Simulation summary

r²SCAN+rVV10 shifted to the HSE06 gap run on Tl2ZnGeCl6 [R-3] finished: refractive index at long wavelengths = 2.16, electronic permittivity = 4.67, refractive index at 589 nm = 2.26, birefringence at long wavelengths = 0.024, birefringence at 589 nm = 0.028, Abbe number = 15
r2SCAN run on Bi2Ge3Te6 [R-3m] finished: r2SCAN gap without the coupling = 0.67 eV [experiment: band gap = 0.24 eV (0 K, intrinsic conductivity against temperature)]